Calculated properties

Si$_{6}$P$_{2}$S$_{9}$ (P$\bar{4}$3m)
functional: HSE06 hybrid DFT
mean atomic volume: 28.3 A^3/atom

TlBO$_{2}$ (Pnma)
functional: r2SCAN+rVV10
mean atomic volume: 14.8 A^3/atom
experiment: TlBO2 (P41): volume 15.91 Å³/atom (diffraction)

(120) ordered Pd$_{2}$In$_{0.5}$Al$_{0.5}$ surface (Pmn2$_{1}$)
functional: RPBE
E$_{ads}$(O) from RPBE: 0.31 eV
RPBE adsorption energy of CO: -1.16 eV
RPBE-calculated ΔE$_{ads}$(O) − ΔE$_{ads}$(CO): 1.47 eV

CsRbSc$_{2}$O$_{4}$ (P$\bar{6}$m2)
functional: r2SCAN+rVV10
mean atomic volume: 15.2 A^3/atom

Sr$_{20}$Ag$_{33}$ (Cm)
functional: r2SCAN+rVV10
mean atomic volume: 27.6 A^3/atom

In$_{15}$IrV$_{15}$AsO$_{64}$ (P1)
functional: HSE06 hybrid DFT
calculated E$_{gap}$: 1.84 eV

Cs2Sb2As4Te (P-1)
functional: r2SCAN+rVV10
percentage of total facet area from the dominant form in the equilibrium morphology: 14 %
degree of flatness of the equilibrium particle shape: 1.1
elongation of the equilibrium morphology: 1.05
sphericity of the Wulff shape: 0.94

La3BiO6 (Ia-3)
functional: HSE06 hybrid DFT
calculated min. direct gap: 3.65 eV
calculated SOC-corrected band gap: 3.21 eV

Na$_{7}$MgScGe$_{4}$Se$_{12}$ (P2)
functional: r2SCAN meta-GGA
total magnetic moment per atom: 0.00 μ_B/atom

In$_{4}$SbAsP$_{2}$ (Pc)
functional: r2SCAN+rVV10
crystallographic density D$_{x}$: 5.29 g/cm^3
decomposition energy ΔE$_{d}$ (compound minus competing phases): 22 meV atom⁻¹
E$_{coh}$: 3.24 eV atom⁻¹

(211) Ir$_{2}$FeAl surface (Fm$\bar{3}$m)
functional: r2SCAN meta-GGA
surface energy γ: 2.53 J/m2

Ti2IrSn (I4/mmm)
functional: DFT (PBEsol)
mean atomic volume: 17.2 A^3/atom

Sr$_{2}$Ga$_{2}$Se$_{5}$ (Pbca)
functional: HSE06 hybrid DFT
calculated min. direct gap: 2.78 eV

BiAlS2 (P2/c), (101) surface
functional: r2SCAN meta-GGA
surface energy γ: 0.43 J/m2

Zn$_{4}$AsS$_{2}$Br (I$\bar{4}$)
functional: r2SCAN meta-GGA
mean atomic volume: 21.9 A^3/atom

(100) CuGa$_{3}$O$_{6}$ surface (Cm)
functional: r2SCAN+U
remark: may be polar
surface energy γ: 0.75 J/m2

CaY$_{3}$Al$_{8}$ (R3m)
functional: r2SCAN meta-GGA
ΔH$_{f}$: -0.52 eV atom⁻¹

Ru$_{2}$TiGe (P6$_{3}$/mmc)
functional: HSE06 hybrid DFT
calculated E$_{gap}$: 0.00 eV

Hg$_{3}$As$_{4}$O$_{12}$I$_{2}$ (C2/m)
functional: r2SCAN+rVV10
crystallographic density D$_{x}$: 6.74 g/cm^3
decomposition energy ΔE$_{d}$ (compound minus competing phases): 17 meV atom⁻¹
E$_{coh}$: 3.49 eV atom⁻¹

K2NaSc9In6Se18 (Cmcm)
functional: r2SCAN+rVV10
bulk modulus K: 47 GPa

Y$_{11}$AgNb$_{3}$IO$_{28}$ (P2)
functional: HSE06 hybrid DFT
ΔH$_{f}$: -3.06 eV atom⁻¹

Ba$_{2}$AlPaO$_{6}$ (Fm$\bar{3}$m)
functional: DFT (PBEsol)
root-mean-square radius of the electron polaron: 1.2 Å
largest atomic displacement in the electron polaron: 0.06 Å

(001) Na$_{2}$SrTeI$_{2}$ surface (P4/nmm)
functional: band alignment (HSE06, as a correction to r2SCAN+rVV10)
HSE06 limiting barrier height for carriers from InP: -0.50 eV
VBO for holes coming from InP (HSE06, most stable face): -0.50 eV
ΔE$_{c}$ relative to InP (HSE06, most stable surface): 1.89 eV

Y$_{2}$CoSi (P6$_{3}$/mmc)
functional: r2SCAN meta-GGA
mean atomic volume: 23.8 A^3/atom